Calculated properties

At the DFT (LDA) level, Pt3MoSe2Te6 (space group P3m1) shows a volume of 23.0 Å³ per atom.
At the PET-OMat-S (machine-learned potential) level, In$_8$N$_5$P$_3$ (space group P3m1) shows a volume of 19.6 Å³ per atom.
According to SOGGA, cubic aluminum nitride (space group F$\bar{4}$3m) (under uniaxial strain of +0.75% in the [111] direction) has a volume of 10.5 Å³ per atom. Measurements on unstrained AlN (P63mc) find a volume of 10.43 Å³/atom (diffraction).
At the HISS+SOC level, Zn$_2$Au$_2$La (space group I4/mmm) shows a volume of 21.0 Å³ per atom.
According to PET-OMat-S (machine-learned potential), GaMnInF$_6$ (space group P312) has a volume of 17.3 Å³ per atom.
At the rev-vdW-DF2 level, beta-GaS (space group P63/mmc) (+1.5% uniaxial strain along [0001]) shows a volume of 21.9 Å³ per atom. Measurements on unstrained GaS (P63/mmc) find a volume of 21.57 Å³/atom (diffraction).
According to SG4, IrRhPt10 (space group I4/mmm) has a volume of 14.8 Å³ per atom.
At the PBE0 level, ordered Cd$_{0.5}$Zn$_{0.5}$Se$_{0.25}$Te$_{0.75}$ (space group P$\bar{4}$m2) shows a volume of 30.3 Å³ per atom.
According to DFT-PBEsol, Zn$_4$Sn$_2$MgO$_7$ (space group R3m) has a volume of 13.3 Å³ per atom.
At the DFT-r2SCAN level, ordered Ta$_{1.5}$Nb$_{2.5}$Pt (space group Amm2) shows a volume of 17.4 Å³ per atom.
At the DFT (LDA) level, Au2AgPdIn2 (space group C2) shows a volume of 17.2 Å³ per atom.
At the rVV10 level, BaBi2O4 (space group C2/m) (at 1.5 GPa) shows a volume of 18.7 Å³ per atom.
According to r²SCAN+rVV10, MoSnS$_3$Te (space group P3m1) (at p = 4 GPa) has a volume of 20.6 Å³ per atom.
At the DFT-HSE06 level, SnGa$_3$Ba (space group I4mm) shows a volume of 25.1 Å³ per atom.
According to r²SCAN+D3(BJ)-ATM, ordered In$_{0.4}$Ga$_{0.6}$P$_{0.8}$Sb$_{0.2}$ (space group R3m) has a volume of 23.9 Å³ per atom.
At the PET-MAD-S 1.6 (machine-learned potential) level, CdZn3S3Te (space group P3m1) (-0.75% uniaxial strain along [1-100]) shows a volume of 23.1 Å³ per atom.
At the DFT-PBEsol level, ZnAu (space group I4$_1$/amd) shows a volume of 15.3 Å³ per atom. As measured, ZnAu (Pm-3m) has a volume of 15.58 Å³/atom (diffraction).
According to optB88-vdW, Bi$_3$PdZr$_2$ (space group P$\bar{4}$m2) has a volume of 24.6 Å³ per atom.
According to DFT-r2SCAN, Ba$_2$NF (space group R$\bar{3}$m) (at p = 4 GPa) has a volume of 21.5 Å³ per atom.
At the DFT-PBEsol level, VCu$_2$CsS$_4$ (space group Ama2) shows a volume of 23.2 Å³ per atom.
According to SG4, SnLa$_4$Se$_3$ (space group I4/mmm) has a volume of 28.9 Å³ per atom.
At the DFT-HSE06 level, ordered PbZr$_{0.5}$Ti$_{0.5}$O$_3$ (space group Cm) (-3% isotropic strain within the (010) plane) shows a volume of 13.2 Å³ per atom.
According to GFN1-xTB (tight binding), Ge$_2$Si (space group Imm2) (under uniaxial strain of -4.5% in the [001] direction) has a volume of 23.2 Å³ per atom.
At the DFT-r2SCAN level, Ni$_5$CoPtFe (space group P4/mmm) shows a volume of 11.4 Å³ per atom.
At the DFT-r2SCAN level, Al$_6$Ir$_2$CoTi$_3$ (space group Cmmm) shows a volume of 14.5 Å³ per atom.
According to DFT-PBEsol, Mg2HgZnTeSe3 (space group Pmm2) has a volume of 27.4 Å³ per atom.
At the DFT-r2SCAN level, PdSrBaSi (space group R3m) shows a volume of 35.7 Å³ per atom.
According to MS0, B$_2$NSb (space group R3m) has a volume of 12.1 Å³ per atom.
At the SCAN+rVV10 level, PdO$_2$ (palladium dioxide) (space group P$\bar{3}$m1) shows a volume of 11.1 Å³ per atom.
According to DFT (LDA), β-As2Te3 (space group R-3m) has a volume of 26.4 Å³ per atom. As measured, As2Te3 (C2/m) has a volume of 28.35 Å³/atom (300 K, diffraction).
According to r²SCAN+D4, CuAl (space group P6/mmm) (under uniaxial strain of +2.4% in the [1$\bar{1}$00] direction) has a volume of 14.9 Å³ per atom. Experimentally, unstrained CuAl (C2/m) has a volume of 14.03 Å³/atom (diffraction).
At the DFT-r2SCAN level, Cd$_6$SSe$_2$Te$_3$ (space group P3m1) shows a volume of 31.4 Å³ per atom.